Task: estimate the GGA-PBE result for Ga4Al2P3Sb3 (space group P-4m2) (P-4m2 order with 22% unlike pairs).
Answer: formation energy from the elements -0.26 eV atom⁻¹

Task: estimate the SevenNet-l3i5 (machine-learned potential) result for Co3Ni5Si8 (space group Pm) (+1% uniaxial strain along [001]).
Answer: atomic volume 12.1 A^3/atom

Q: What does CHGNet 0.3.0 (machine-learned potential) give for MgCu2SnS4 (space group I-4) (-0.75% uniaxial deformation along [001])?
A: The strain energy is 0.079 meV/atom and the uniaxial stress σ (positive in tension) is -0.188 GPa.

When TiN (Fm-3m) is measured, the volume is 9.49 Å³/atom (diffraction).
Task: estimate the GGA-PBE result for rocksalt titanium mononitride.
Answer: atomic volume 9.6 A^3/atom

Q: What does GGA-PBE give for Cd6HgTe7 (space group R3m) (-1.5% uniaxial deformation along [0001])?
A: The strain energy is 1.220 meV/atom and the uniaxial stress σ (positive in tension) is -0.700 GPa.

Task: estimate the GFN1-xTB (tight binding) result for WSe3 (tungsten triselenide) (space group P4/ncc) ((001)-plane biaxial strain: -1.5%, cell clamped out of plane) (remark: doubtful: it relaxed to a cell whose proportions differ from the given one's by over 8%).
Answer: harmonic mean of the directional hole effective masses 1.082 m_0, strain energy 7.178 meV/atom and ⟨σ∥⟩ (tension positive) -3.024 GPa

Measurements on BP (F-43m) find a band gap of 2.1 eV.
Task: estimate the HSE result for BP (space group Fmm2).
Answer: theoretical E_gap 0.44 eV

Task: estimate the HSE06@PBE result for ordered Ga0.5Al0.5N (space group P3m1) (at p = 5 GPa).
Answer: theoretical E_gap 4.31 eV

Task: estimate the PET-MAD-S 1.6+D3(BJ) (machine-learned potential) result for WSSe (space group R3m) (at p = 2 GPa).
Answer: atomic volume 18.3 A^3/atom

Task: estimate the AM05 result for ZrGeO4 (zirconium orthogermanate) (space group P-4m2).
Answer: electron effective mass 0.26 m_0

Q: What does GGA-PBEsol give for HfZrTa2Si4 (space group Pm)?
A: The atomic volume is 15.9 A^3/atom.

Task: estimate the CHGNet 0.3.0 (machine-learned potential) result for Ti2Ag (space group I4/mmm) (remark: doubtful: it relaxed to a cell whose proportions differ from the given one's by over 8%).
Answer: atomic volume 17.5 A^3/atom

Task: estimate the PET-OMAD-S (machine-learned potential) result for ordered Ga0.5Al0.5Sb (space group Ima2).
Answer: atomic volume 28.8 A^3/atom

When LiFePO4 (olivine, Pnma) is measured, the ordered moment is 3.93 μB (single crystal, for Fe, 10 K, single-crystal neutron diffraction).
Q: What does GGA-PBEsol give for LiFePO4 (space group I-4) (spins alternating (101) planes)?
A: The highest spin magnetic moment among all atomic sites is 3.462 Bohr magnetons and the total energy with respect to the ferromagnetically initialised solution is -6.45 meV per Fe atom.

Experimentally, unstrained ZrN (Fm-3m) has a volume of 11.99 Å³/atom (diffraction).
Q: What does SCAN give for ZrN (zirconium mononitride) (space group P63/mmc) ((11-20) biaxial strain, ε = -0.5%)?
A: The atomic volume is 11.9 A^3/atom.

Task: estimate the rev-vdW-DF2 result for ZrSeS (space group P-3m1).
Answer: formation energy from the elements -1.36 eV atom⁻¹

Q: What does PET-MAD-S 1.6 (machine-learned potential) give for CaHF (calcium fluoride hydride) (space group F-43m)?
A: The formation energy from the elements is -2.44 eV atom⁻¹.

Task: estimate the GGA-PBEsol result for RuCoNi2Si8 (space group R3m) (at p = 6 GPa).
Answer: atomic volume 12.8 A^3/atom

Q: What does PBE+D2 give for ordered Si0.625Ge0.375 (space group P-43m) (at p = 2 GPa)?
A: The atomic volume is 20.2 A^3/atom.

Q: What does CHGNet 0.3.0 (machine-learned potential) give for MgCrO3 (space group Pm-3m) (remark: without LO-TO splitting)?
A: The highest optical phonon frequency at Γ is 539 cm^-1.

Measurements on KTaO3 (Pm-3m) find a smallest direct gap of 4.15 eV (295 K, spectroscopic ellipsometry).
Q: What does HSE give for KTaO3 (potassium tantalum oxide) (space group Pm-3m)?
A: The theoretical minimum direct energy gap is 3.654 eV.

Task: estimate the GGA-PBEsol result for NiRhAl2 (space group P4/mmm).
Answer: atomic volume 12.5 A^3/atom

Q: What does LDA+SOC give for HfMoS4 (space group P-6m2) ((0001) biaxial strain, ε = -1.5%) (remark: doubtful)?
A: The average DOS within approximately ±0.2 eV of the Fermi level is 0.125 states/eV per atom.

Task: estimate the GGA-PBEsol result for Be12Pt (space group I4/mmm).
Answer: average DOS within approximately ±0.4 eV of the Fermi level 0.147 states/eV per atom